PBEsol+D3 run on Cs2MgH4 (I4/mmm), under biaxial strain of -2.4% in the (100) plane finished: calculated smallest valence-to-conduction band gap at the same k-point = 3.160 eV
PET-OMat-S (machine-learned potential) run on fluorite CaF2, under biaxial strain of +2% in the (110) plane finished: directionally averaged lattice thermal conductivity κL at 300 K = 4.994 W/m-K, average κL at 300 K (isotopically pure) = 5.005 W/m-K; vs experiment: unstrained CaF2 (Fm-3m): thermal conductivity 9.7 W/(m K)
HISS+SOC run on TiZrSnSe6 (R3), at the lattice parameters of HfZrSnSe6 finished: calculated smallest valence-to-conduction band gap at the same k-point = 1.274 eV
r2SCAN meta-GGA run on Ni2Bi (Fd-3m) finished: ρ_calc = 11.70 g/cm^3, mean nearest-neighbour distance = 2.686 Å, a-axis length = 7.183 Å, mean distance between the bismuth site and the 16 closest atoms = 3.011 Å
HSE06 hybrid DFT run on NdNiSi3 (I4mm) finished: net magnetic moment μ = 0.67 Bohr magnetons per atom
TPSS run on MnNi2Al (Fm-3m) finished: atomic volume = 11.8 Å3/atom
PET-MAD-S 1.6 (machine-learned potential) run on KZrF5 (Immm) finished: atomic volume = 20.1 Å3/atom; vs experiment: KZrF5 (P-1): volume 13.64 Å³/atom (293 K, diffraction)
r2SCAN meta-GGA run on CsAgCl2 (P4/nmm) finished: formation energy = -1.46 eV atom⁻¹
DFT (PBEsol) run on wurtzite CdSe, +2% (10-10) biaxial strain, out-of-plane dimension fixed finished: lowest q = 0 optical phonon frequency ν_opt (minus sign if imaginary) = 36.76 cm⁻¹
PET-MAD-S 1.6+D3(BJ) (machine-learned potential) run on BSF (Amm2) (remark: without LO-TO splitting) finished: highest Γ-point phonon frequency = 1337 cm⁻¹
PET-OMat-S (machine-learned potential) run on MgZn3O4 (P-4m2), under biaxial strain of +2% in the (001) plane finished: elastic strain energy = 3.304 meV atom⁻¹, average in-plane stress (tensile positive) = 2.143 GPa
BEEF-vdW run on InGa2B2P5 (R3m) finished: formation energy = -0.04 eV atom⁻¹
DFT (PBEsol) run on BaSrMg2SiGe (Imm2) finished: atomic volume = 26.5 Å3/atom
DFT (PBEsol) run on Ca2Mg3Pd2 (C2/m) finished: formation energy = -0.51 eV atom⁻¹
DFT (PBEsol) run on AlNbO4 (P2/c) finished: bulk modulus = 211 GPa
r2SCAN meta-GGA run on Ru3As7P5 (P1), +3% uniaxial strain along [010], other dimensions held (remark: doubtful) finished: static k value = 22.1
HSE06 hybrid DFT run on wolframite-type ScNbO4, +2% uniaxial deformation along [001], cell otherwise fixed finished: calculated band gap Eg = 5.07 eV; vs experiment: unstrained ScNbO4 (monoclinic wolframite-type, P2/c): band gap 4.8 eV (powder, UV-vis diffuse reflectance)
DFT (PBEsol) run on Lu2Ir3Ga (R-3m) finished: electronic density of states near the Fermi level (within about 0.2 eV) = 0.573 states/eV per atom, G_VRH = 76.96 GPa, Young's modulus E in the Hill approximation = 203.4 GPa, second-order elastic constant C11 = 326.9 GPa, second-order elastic constant C12 = 115.8 GPa, second-order elastic constant C13 = 127.8 GPa
r2SCAN meta-GGA run on KAgAcScSe4 (P2/m) finished: ρ_calc = 5.546 g/cm^3, mean nearest-neighbour distance = 2.892 Å, a-axis length = 7.358 Å, b = 4.230 Å, unit cell dimension c = 7.553 Å, cell angle beta (conventional cell) = 110.6 deg
DFT (PBEsol) run on InGa2AlO6 (R-3) finished: static k value = 13.6
DFT (PBEsol) run on CdTi2C (R3m) finished: formation energy = -0.60 eV atom⁻¹
DFT-LDA run on PoTe3Cl4 (Cm) (remark: doubtful: it relaxed to a cell whose proportions differ from the given one's by over 8%) finished: formation energy = -0.49 eV atom⁻¹
SCAN+rVV10 run on BeCu2 (I4/mmm) finished: atomic volume = 9.9 Å3/atom
PBEsol+DMFT run on ScCo2CSi (Fmm2) finished: largest long-lived d-shell local moment in the paramagnetic state = 0.141 μ_B, largest instantaneous d-shell magnetic moment = 1.403 μ_B, quasiparticle mass enhancement = 1.230
DFT (PBEsol) run on Li3SbSe2Te2 (Cmm2) (remark: doubtful) finished: static k value = 6.2
GAM run on Na2AgNbO4 (I-42m) finished: bulk modulus = 48 GPa
DFT (PBEsol) run on NbCoGa2 (P4/mmm), uniaxial strain ∥ [100]: -3% (remark: without LO-TO splitting) finished: highest Γ-point phonon frequency = 258 cm⁻¹
r2SCAN meta-GGA run on YSc4InN6 (P3m1) finished: calculated smallest valence-to-conduction band gap at the same k-point = 1.516 eV
r2SCAN meta-GGA run on KNaBaSn (F-43m) finished: effective mass of electrons = 0.35 m₀
r2SCAN meta-GGA run on YScAl2N4 (R3m), under biaxial strain of -0.8% in the (10-10) plane finished: elastic strain energy = 2.060 meV atom⁻¹, average in-plane stress (tensile positive) = -3.697 GPa
MACE-MPA-0+D3(BJ) (machine-learned potential) run on kesterite-type Cu2ZnGeS4, under biaxial strain of +1.5% in the (110) plane finished: lowest q = 0 optical phonon frequency ν_opt (minus sign if imaginary) = 77.55 cm⁻¹
WC run on KRbNa2S2 (P4mm) finished: mh* (harmonic average over directions) = 1.384 m₀, G_VRH = 12.88 GPa, Young's modulus E in the Hill approximation = 32.91 GPa, second-order elastic constant C11 = 46.66 GPa, second-order elastic constant C12 = 6.68 GPa